Simulation summary

We ran r2SCAN+rVV10 on Sn4SeS5 [Pm] and found that its mean atomic volume is 24 Å3/atom.

We ran RS-DDH on AgBC4N4 [P-43m] (+1.5% uniaxial deformation along [111]) and found that its calculated smallest direct gap is 8.226 eV.

When In2Sc2LaN5 [Imm2] is calculated with DFT-PBEsol (remark: doubtful), the hole effective mass (harmonic mean over directions) is 0.531 m₀.

When SrAl4O7 [C2/c] (+1% biaxial strain in the (001) plane) is calculated with DFT (r2SCAN), the calculated smallest direct gap is 4.357 eV. In the lab, SrAl4O7 (C2/c) shows an optical gap of 5.11 eV (powder, doped with 15% Dy3+, combustion synthesis, UV absorption).

We ran DFT (r2SCAN) on Al2GaAs2Sb [I-4m2] (at a pressure of 3 GPa) and found that its mean atomic volume is 24 Å3/atom.

We ran PET-MAD-S 1.6 (machine-learned potential) on Bi2GeS [I-42d] (on the lattice of Tl2GeS) (remark: without LO-TO splitting) and found that its highest-frequency Γ mode without LO–TO splitting is 194 cm⁻¹.

When LiNaCsF3 [I4mm] is calculated with DFT (r2SCAN), the maximum zone-centre phonon frequency ω_max of the modelled cell is 481.0 cm⁻¹.

We ran DFT-PBEsol on Ba2SiTe4 [P2_1/m] and found that its mean atomic volume is 36 Å3/atom.

When VSnTa2S8 [Pmm2] is calculated with r2SCAN+rVV10 (remark: doubtful), the net magnetization is 0.2 μB/atom.

When MgCd3Se2Te2 [Cmm2] is calculated with DFT (r2SCAN), the a-axis lattice constant is 8.933 angstrom, the cell parameter along the b axis is 8.940 angstrom, the lattice constant c is 6.290 angstrom, the mass density is 5.122 g/cm3 and the ⟨dNN⟩ is 2.676 angstrom.

When ZnSiN2 [R3m] (at a pressure of 5 GPa) is calculated with DFT (r2SCAN), the mean atomic volume is 10 Å3/atom.

When AlAuPdMg2 [C2/c] is calculated with optB86b-vdW (remark: doubtful: it includes the strain energy of another functional's geometry), the ΔH_mix relative to Mg2Pd2Al (Immm) and Mg2Au2Al (Immm) is -16.82 meV per atom.

When TaSi2C3 [P63mc] is calculated with DFT-PBEsol, the DOS within ~0.4 eV of EF is 0.286 states/eV per atom, the G_VRH is 107.9 GPa, the Young's modulus E in the Hill approximation is 277.1 GPa, the elastic constant C11 is 411.4 GPa, the elastic constant C12 is 118.4 GPa and the elastic constant C13 is 100.0 GPa.

We ran sX-LDA on SnPbSe2 [P4/mmm] (under biaxial strain of +1.6% in the (001) plane, other dimensions fixed) and found that its energy relative to the unstrained structure is 6.449 meV per atom and its average in-plane stress (tensile positive) is 2.347 GPa.

When Zn3Se2Te [Imm2] (+3% biaxial strain in the (001) plane) is calculated with DFT (r2SCAN), the lowest zone-center optical phonon frequency (negative if imaginary) is 64.05 cm⁻¹, the average ε∞ is 7.028 and the directionally averaged long-wavelength refractive index is 2.651.

When CuAgIrTi [F-43m] (in the unit cell of TiIrPdCu) is calculated with rMS-RPBEl, the DOS within ~0.2 eV of EF is 0.581 states/eV per atom and the Fermi-surface average of vF is 4.536 10⁵ m/s.

When rhombohedral KNbO3 [R3m] (-1% biaxial strain in the (11-20) plane) is calculated with DFT (r2SCAN) (remark: without LO-TO splitting), the highest-frequency Γ mode without LO–TO splitting is 584 cm⁻¹. When unstrained KNbO3 (R3m) is measured, the highest zone-centre phonon is 600 cm⁻¹ (A1(TO) frequency).

We ran v2-sregTM on MnS [I-4m2] and found that its largest atomic spin magnetic moment is 3.992 μB. In experiments on MnS (α, Fm-3m), the ordered moment is 5 μB (for Mn, low temperature, neutron diffraction).

When MgSiO3 [C2/m] is calculated with PET-MAD-S 1.6 (machine-learned potential), the G_VRH is 92.79 GPa, the Young's modulus E in the Hill approximation is 227.1 GPa, the Poisson's ratio (Voigt–Reuss–Hill average) is 0.224, the longitudinal wave velocity of the polycrystalline aggregate is 8.823 km/s, the aggregate shear-wave velocity VS is 5.265 km/s and the Debye temperature from elastic constants is 806.4 K. In the lab, MgSiO3 (enstatite, Pbca) shows a Poisson's ratio of 0.22 and a Debye temperature of 734 K (298 K, from elastic constants). In the lab, MgSiO3 (perovskite) shows a shear modulus of 177 GPa (single crystal, aggregate average, Brillouin spectroscopy). In the lab, MgSiO3 (perovskite, Pnma) shows a longitudinal speed of sound of 10.94 km/s (298 K, isotropic average) and a transverse speed of sound of 6.57 km/s (298 K, Brillouin scattering). In the lab, MgSiO3 (phase not stated) shows a Young's modulus of 90 GPa (ceramic).

When CdZn2Ti3 [Cmmm] is calculated with PBEsol+SOC, the DOS within ~0.2 eV of EF is 1.063 states/eV per atom, the largest atomic spin magnetic moment is 0.475 μB and the largest absolute orbital contribution to an atom's magnetic moment is 0.010 μB.

When ZrNH [F-43m] is calculated with B1WC, the lowest zone-center optical phonon frequency (negative if imaginary) is 369.0 cm⁻¹.

When Fe2Pt5Ni [I4/mmm] (-1.2% biaxial strain parallel to (001)) is calculated with EAM (force field), the lowest zone-center optical phonon frequency (negative if imaginary) is 61.27 cm⁻¹.

When AlIn4Sb2P3 [Cm] is calculated with DFT (r2SCAN), the average distance d_avg from Sb to the 4 nearest atoms is 2.760 angstrom and the average distance d_avg from P to the 4 nearest atoms is 2.553 angstrom.

We ran DFT (r2SCAN) on AlB3N4 [P-43m] (at a pressure of 8 GPa) (remark: without LO-TO splitting) and found that its highest-frequency Γ mode without LO–TO splitting is 1069 cm⁻¹.